Simulation summary

At the HSE06 level, H-type La2Si2O7 (P-1) (+1.5% uniaxial strain along [010], other dimensions held) shows a calculated band gap of 6.8 eV.
According to HSE06, SbS (P63/mmc) has a calculated band gap of 0.0 eV.
At the PBEsol level, orthorhombic Al3As2B4P5 (Imm2, No. 44) (-0.75% biaxial strain in the (010) plane) shows a calculated band gap of 0.0 eV.
At the HSE06 level, trigonal B2CaF8 (P-3m1, No. 164) (-0.8% biaxial strain in the (0001) plane) shows a calculated band gap of 10.4 eV.
At the r2SCAN level, tetragonal Cu2GaMnSe4 (I-42m, No. 121) shows a calculated band gap of 0.0 eV.
According to HSEsol, monoclinic B3Ca5FO9 (Cm, No. 8) (+2.25% shear strain between [100] and [010]) has a calculated band gap of 5.9 eV.
At the MN12-SX level, trigonal HgSe3Te3Zn5 (P3m1, No. 156) shows a calculated band gap of 1.2 eV.
According to RS-DDH, Ba2LaTaO6 (R-3) (-0.75% uniaxial strain along [1-100]) (remark: doubtful: the cells may differ in a second way, such as a distortion that only some of them made, so their differences needn't come from the stated change) has a calculated band gap of 5.5 eV.
According to BEEF-vdW, tetragonal MgNi12Si3 (P4/mmm, No. 123) has a calculated band gap of 0.0 eV.
At the HSE12s level, Ba3SrMg4 (P4/mmm) (+3% uniaxial strain along [001]) shows a calculated band gap of 0.0 eV.
According to LDA, tetragonal FeGe2MnZr (I-4m2, No. 119) (at 1.5 GPa) has a calculated band gap of 0.0 eV.
At the PBE0 level, trigonal Cd3SSnTe3 (P3m1, No. 156) shows a calculated band gap of 1.0 eV.
At the HSE06 level, tetragonal BiIMg2 (P4/mmm, No. 123) shows a calculated band gap of 0.0 eV.
At the revM11 level, cubic CaO6Pb2Zr (F-43m, No. 216) shows a calculated band gap of 9.6 eV.
According to LDA, tetragonal In4ScV2 (I4/mmm, No. 139) (at 8 GPa) has a calculated band gap of 0.0 eV.
According to LAK, rhombohedral Al4B3N6P (R3m, No. 160) has a calculated band gap of 0.8 eV.
At the HSE06 level, stannite Cu2HgSe4Sn (+2.4% biaxial strain in the (001) plane, other dimensions held) shows a calculated band gap of 0.2 eV. As measured, unstrained Cu2HgSe4Sn (tetragonal, I-42m) has a band gap of 0.17 eV.
At the MS-PBEl level, hexagonal Mo3Ni2O8 (P63mc, No. 186) (+2% biaxial strain in the (0001) plane) (remark: doubtful: a label or description may not fit the structure that was computed) shows a calculated band gap of 0.0 eV. Experiment gives unstrained Mo3Ni2O8 (polar hexagonal A2Mo3O8 (kamiokite type), P63mc) a band gap of 1.7 eV (single crystal, optical transmittance).
According to r2SCANh, SrO2 (I4/mmm) has a calculated band gap of 4.3 eV.
At the r2SCAN+D4 level, orthorhombic C6H10N2O4 (Ibam, No. 72) shows a calculated band gap of 1.6 eV.
At the r2SCAN level, tetragonal O4S3TeZr4 (I4mm, No. 107) shows a calculated band gap of 1.3 eV.
At the PBEsol level, trigonal GeIn2STe2 (P3m1, No. 156) shows a calculated band gap of 0.0 eV.
At the HSE06 level, Au2In2Sb (P3m1) (at 1 GPa) shows a calculated band gap of 0.0 eV.
According to PBEsol, rhombohedral Ag3Co4 (R-3m, No. 166) (+1.5% uniaxial strain along [11-20], other dimensions held) has a calculated band gap of 0.0 eV.